orthorhombic HgCd2Te3 in Imm2; DFT (PBE); lattice constant a: 4.695 Å; lattice constant b: 14.07 Å; lattice constant c: 6.632 Å; density: 6.126 g/cm³; mean distance to the nearest neighbour: 2.871 Å
orthorhombic Fe2B2Si in Cmcm; DFT (PBE); lattice constant a: 2.843 Å; lattice constant b: 18.46 Å; lattice constant c: 3.496 Å
orthorhombic Ga4CoSm in Cmcm; DFT (PBE); lattice constant a: 4.151 Å; lattice constant b: 15.75 Å; lattice constant c: 6.477 Å [lab value: a = 4.125, b = 15.608, c = 6.456 Å (single crystal, single-crystal X-ray diffraction, on the paper's own axes)]
Ag5Pb2O6 in P-31m, -1.2% uniaxial strain along [0001]; DFT (PBE); lattice constant a: 6.085 Å; lattice constant c: 6.424 Å; density: 8.461 g/cm³; mean distance to the nearest neighbour: 2.175 Å; shortest distance from Ag to its first shell of neighbours: 2.118 Å; longest distance from Ag to its first shell of neighbours: 2.326 Å [lab value: unstrained Ag5Pb2O6 (P-31m): a = 5.932, c = 6.41 Å]
Si2N2O in Cmc21, at 20 GPa; DFT (PBEsol); lattice constant a: 8.480 Å; lattice constant b: 5.056 Å; lattice constant c: 4.633 Å; density: 3.350 g/cm³; mean distance to the nearest neighbour: 1.650 Å; shortest distance from O to its first shell of neighbours: 1.619 Å [lab value: Si2N2O (Cmc21): a = 8.872, b = 5.492, c = 4.849 Å (diffraction, on the paper's own axes); Si2N2O (orthorhombic, Cmc21) at ambient pressure: density = 2.81 g/cm³ (theoretical density)]
alpha-zirconium in P6_3/mmc; DFT (PBEsol); lattice constant a: 3.184 Å; lattice constant c: 5.123 Å; density: 6.737 g/cm³; mean distance to the nearest neighbour: 3.153 Å [lab value: a = 3.231, c = 5.148 Å (α, hcp, 298 K), density = 6.49 g/cm³ (hexagonal)]
CsLiSnN2 in P-4m2, -0.5% biaxial strain in the (001) plane; DFT (PBEsol); lattice constant a: 3.726 Å; lattice constant c: 6.797 Å; density: 5.044 g/cm³; mean distance to the nearest neighbour: 2.295 Å; shortest distance from Cs to its first shell of neighbours: 3.050 Å; longest distance from Cs to its first shell of neighbours: 3.726 Å
orthorhombic ordered W0.25Mo0.75S1.5Te0.5 in Imm2, (010) biaxial strain, ε = +1.5%; r²SCAN+D3(BJ); lattice constant a: 3.299 Å; lattice constant b: 26.23 Å; lattice constant c: 5.681 Å; density: 6.209 g/cm³; mean distance to the nearest neighbour: 2.462 Å; shortest distance from Te to its first shell of neighbours: 2.704 Å
theta-Ga2Cu, (001) biaxial strain, ε = +1.5%; DFT-LDA; lattice constant a: 2.832 Å; lattice constant c: 5.600 Å; density: 7.507 g/cm³; mean distance to the nearest neighbour: 2.491 Å; shortest distance from Ga to its first shell of neighbours: 2.466 Å; longest distance from Ga to its first shell of neighbours: 2.832 Å [lab value: unstrained Ga2Cu (tetragonal, P4/mmm): a = 2.83, c = 5.84 Å (cell with 3 atoms)]
trigonal ordered Ta0.375Nb0.625N in P3m1, (0001) biaxial strain, ε = -1.6%; r2SCAN meta-GGA; lattice constant a: 2.901 Å; lattice constant c: 23.19 Å; density: 11.00 g/cm³; mean distance to the nearest neighbour: 2.212 Å; shortest distance from Ta to its first shell of neighbours: 2.208 Å; longest distance from Ta to its first shell of neighbours: 2.217 Å
hexagonal titanium aluminium carbide 312 (Ti3AlC2) in P6_3/mmc; DFT (PBE); lattice constant a: 3.079 Å; lattice constant c: 18.66 Å; density: 4.218 g/cm³; mean distance to the nearest neighbour: 2.235 Å; shortest distance from C to its first shell of neighbours: 2.077 Å; longest distance from C to its first shell of neighbours: 2.199 Å [lab value: a = 3.08 Å (powder XRD), density = 4.2 g/cm³ (312 MAX phase)]
tetragonal ordered Mg0.25Zn0.75O in P-4m2, +4.5% axial strain in the [110] direction; DFT (PBEsol); lattice constant a: 3.277 Å; lattice constant c: 8.846 Å; density: 4.980 g/cm³; mean distance to the nearest neighbour: 1.976 Å; shortest distance from O to its first shell of neighbours: 1.974 Å; longest distance from O to its first shell of neighbours: 1.980 Å
trigonal ReMoS3Se in P3m1, (0001) biaxial strain, ε = -3%; PBE+D3(BJ); lattice constant a: 3.041 Å; lattice constant c: 12.62 Å; density: 7.515 g/cm³; mean distance to the nearest neighbour: 2.408 Å; shortest distance from Mo to its first shell of neighbours: 2.379 Å; longest distance from Mo to its first shell of neighbours: 2.381 Å
orthorhombic MoW2NbS8 in Pmm2, (010) biaxial strain, ε = +2%; r²SCAN+D3(BJ); lattice constant a: 3.277 Å; lattice constant b: 12.13 Å; lattice constant c: 5.679 Å; density: 5.982 g/cm³; mean distance to the nearest neighbour: 2.425 Å; shortest distance from S to its first shell of neighbours: 2.414 Å
tetragonal Au5HCl4 in I4/mmm, under an applied pressure of 3 GPa; r²SCAN+D3(BJ); lattice constant a: 10.16 Å; lattice constant c: 4.092 Å; density: 8.873 g/cm³; mean distance to the nearest neighbour: 2.172 Å; shortest distance from Cl to its first shell of neighbours: 2.415 Å; longest distance from Cl to its first shell of neighbours: 2.415 Å
cubic ordered Mg0.75Cd0.25S in P-43m, (111) biaxial strain, ε = -4.5%; DFT (PBEsol); lattice constant a: 5.599 Å; density: 2.981 g/cm³; mean distance to the nearest neighbour: 2.410 Å; shortest distance from Mg to its first shell of neighbours: 2.398 Å; longest distance from Mg to its first shell of neighbours: 2.429 Å; strain normal to the (111) plane: 3.851 %